{"formula": "ReAg2Cl6", "sg": "#148", "observed": "volume = 23.19 Å³/atom (293 K, diffraction)", "xc": "r²SCAN+rVV10", "remark": "not the ground state", "V/N [Å^3/atom]": 22.5}
{"formula": "Pb6MgSe7", "sg": "R-3m", "xc": "MACE-MPA-0 (machine-learned potential)", "remark": "without LO-TO splitting", "highest optical phonon frequency at Γ [cm-1]": 229}
{"formula": "Os2P2NCl", "sg": "Pc", "xc": "GGA-PBE", "theoretical band gap [eV]": 0.17}
{"formula": "HMnO2", "sg": "#31", "xc": "LDA", "remark": "not the ground state", "magnetic moment per atom [μB per atom]": 0.98}
{"formula": "ZnGeSi2N4", "sg": "I-4", "xc": "PET-OMat-S (machine-learned potential)", "remark": "without LO-TO splitting", "highest optical phonon frequency at Γ [cm-1]": 860}
{"formula": "high quartz (SiO2)", "case": "under biaxial strain of -0.75% in the (10-10) plane", "xc": "PBE+D3(BJ)", "strain energy E_s [meV/atom]": 1.125, "mean in-plane stress (negative in compression) [GPa]": -1.549}
{"formula": "Ru3PtNi3Ge4", "sg": "#156", "case": "(0001) in-plane biaxial strain of -2.25%, no out-of-plane cell relaxation", "xc": "r²SCAN", "theoretical band gap [eV]": 0.00}
{"formula": "CoSe", "sg": "#194", "observed": "density = 7.65 g/cm³ (NiAs type), a = 3.59, c = 5.27 Å (NiAs type)", "xc": "GGA-PBEsol", "ρ [g/cc]": 8.212, "mean nearest-neighbour distance [angstrom]": 2.415, "unit-cell edge length a [angstrom]": 3.554, "c lattice constant [angstrom]": 5.098, "average distance from the Co site to its 6 nearest neighbors [angstrom]": 2.416}
{"formula": "Zr2Mo5CrN8", "sg": "#10", "case": "under biaxial strain of +2.4% in the (001) plane", "xc": "GGA-PBEsol", "remark": "doubtful", "magnetic moment per atom [μB per atom]": 0.06}
{"formula": "NbMnCoAl", "sg": "#216", "case": "(001) in-plane biaxial strain of -1.5%, no out-of-plane cell relaxation", "xc": "PW91", "remark": "without LO-TO splitting", "highest optical phonon frequency at Γ [cm-1]": 341}
{"formula": "AlAs", "sg": "F-43m", "case": "on the lattice of AlP", "observed": "unstrained AlAs (zinc blende, F-43m): highest zone-centre phonon = 363 cm⁻¹ (Raman)", "xc": "PBE+D3", "remark": "without LO-TO splitting", "highest optical phonon frequency at Γ [cm-1]": 405}
{"formula": "Si", "sg": "#206", "case": "under biaxial strain of -1% in the (001) plane", "xc": "EDIP (force field)", "strain energy E_s [meV/atom]": 0.695, "mean in-plane stress (negative in compression) [GPa]": -0.614}
{"formula": "Ag2InScO4", "sg": "#164", "case": "under biaxial strain of -1% in the (0001) plane", "xc": "PET-MAD-S 1.6 (machine-learned potential)", "strain energy E_s [meV/atom]": 2.029, "mean in-plane stress (negative in compression) [GPa]": -2.313}
{"formula": "AgAu5AlSn", "sg": "R3m", "xc": "GGA-PBEsol", "V/N [Å^3/atom]": 17.7}
{"formula": "ordered WS1.25Se0.75", "sg": "#8", "case": "Cm configuration, 35% heteroatomic pairs", "xc": "LDA", "theoretical band gap [eV]": 0.80}
{"formula": "PbC2SiO8", "sg": "#156", "xc": "r²SCAN", "remark": "doubtful", "electronic DOS in a window of about ±0.4 eV centered on the Fermi energy [states/eV per atom]": 0.546}